When ordered Cd0.5Zn0.5S (space group P-4m2) (P = 0.5 GPa) is calculated with PET-MAD-S 1.6+D3(BJ) (machine-learned potential), the mean lattice thermal conductivity at 300 K is 13.05 W/(m K), the lattice thermal conductivity across the c axis at 300 K is 14.05 W/(m K), the lattice thermal conductivity along the c axis at 300 K is 11.05 W/(m K) and the mean lattice thermal conductivity at 300 K with a single isotope of each element is 13.95 W/(m K).
When rock-salt LiCl (space group Fm-3m) (at 2 GPa) is calculated with PET-MAD-S 1.6+D3(BJ) (machine-learned potential), the mean lattice thermal conductivity at 300 K is 6.929 W/(m K) and the mean lattice thermal conductivity at 300 K with a single isotope of each element is 7.210 W/(m K).
We ran PET-OMat-S+D3(BJ) (machine-learned potential) on zinc-blende CdTe (space group F-43m) (+1.5% biaxial strain in the (111) plane) and found that its mean lattice thermal conductivity at 300 K is 5.517 W/(m K), its lattice thermal conductivity across the c axis at 300 K is 5.658 W/(m K), its lattice thermal conductivity along the c axis at 300 K is 5.236 W/(m K) and its mean lattice thermal conductivity at 300 K with a single isotope of each element is 5.630 W/(m K). In experiments on unstrained CdTe (F-43m), the thermal conductivity is 7.5 W/(m K) (300 K).
When ordered Sc0.5Al0.5N (space group P-4m2) is calculated with PBEsol (remark: doubtful), the mean lattice thermal conductivity at 300 K is 83.47 W/(m K), the lattice thermal conductivity across the c axis at 300 K is 96.88 W/(m K), the lattice thermal conductivity along the c axis at 300 K is 56.64 W/(m K) and the mean lattice thermal conductivity at 300 K with a single isotope of each element is 83.53 W/(m K).
When wurtzite ZnO (space group P63mc) (+2% uniaxial strain along [0001]) is calculated with PET-OMAD-S+D3(BJ) (machine-learned potential), the mean lattice thermal conductivity at 300 K is 44.73 W/(m K), the lattice thermal conductivity across the c axis at 300 K is 41.05 W/(m K), the lattice thermal conductivity along the c axis at 300 K is 52.07 W/(m K) and the mean lattice thermal conductivity at 300 K with a single isotope of each element is 49.68 W/(m K). In experiments on unstrained ZnO (P63mc), the thermal conductivity is 0.6 W/(cm K) and the thermal conductivity is 55 W/(m K) (along c, 295 K, time-domain thermoreflectance). In experiments on unstrained ZnO (wurtzite, P63mc), the thermal conductivity is 60 W/(m K) (in the basal plane).
When B1 magnesium monosulfide (P = 15 GPa) is calculated with PBEsol, the mean lattice thermal conductivity at 300 K is 54.43 W/(m K) and the mean lattice thermal conductivity at 300 K with a single isotope of each element is 58.47 W/(m K).
When otavite (CdCO3) (space group R-3c) (+0.75% uniaxial strain along [0001]) is calculated with PET-OMAD-S (machine-learned potential), the mean lattice thermal conductivity at 300 K is 3.714 W/(m K), the lattice thermal conductivity across the c axis at 300 K is 3.775 W/(m K), the lattice thermal conductivity along the c axis at 300 K is 3.590 W/(m K) and the mean lattice thermal conductivity at 300 K with a single isotope of each element is 3.751 W/(m K).
We ran PET-OMat-S (machine-learned potential) on CaBe2P2 (space group P-3m1) and found that its mean lattice thermal conductivity at 300 K is 21.41 W/(m K), its lattice thermal conductivity across the c axis at 300 K is 24.05 W/(m K), its lattice thermal conductivity along the c axis at 300 K is 16.13 W/(m K) and its mean lattice thermal conductivity at 300 K with a single isotope of each element is 22.05 W/(m K).
When BeZnS2 (space group P3m1) (+2% uniaxial strain along [0001]) is calculated with PET-OMAD-S (machine-learned potential), the mean lattice thermal conductivity at 300 K is 30.56 W/(m K), the lattice thermal conductivity across the c axis at 300 K is 33.22 W/(m K), the lattice thermal conductivity along the c axis at 300 K is 25.25 W/(m K) and the mean lattice thermal conductivity at 300 K with a single isotope of each element is 33.00 W/(m K).
We ran PET-OMat-S (machine-learned potential) on ordered Li2Se0.75S0.25 (space group Pm-3m) and found that its mean lattice thermal conductivity at 300 K is 5.697 W/(m K) and its mean lattice thermal conductivity at 300 K with a single isotope of each element is 5.960 W/(m K).
When c-boron nitride is calculated with PET-OMat-S (machine-learned potential), the mean lattice thermal conductivity at 300 K is 747.7 W/(m K) and the mean lattice thermal conductivity at 300 K with a single isotope of each element is 1549 W/(m K). As measured, it has a thermal conductivity of 6 W/(cm K) (cubic, 300 K).
When orthorhombic iron diselenide (P = 2 GPa) is calculated with PET-OMat-S (machine-learned potential), the mean lattice thermal conductivity at 300 K is 29.72 W/(m K) and the mean lattice thermal conductivity at 300 K with a single isotope of each element is 35.71 W/(m K). In the lab, FeSe2 (Pnnm) at ambient pressure shows a thermal conductivity of 7.96 W/(m K) (polycrystal, 99.7% dense, 300 K, less the electrons' part, laser flash).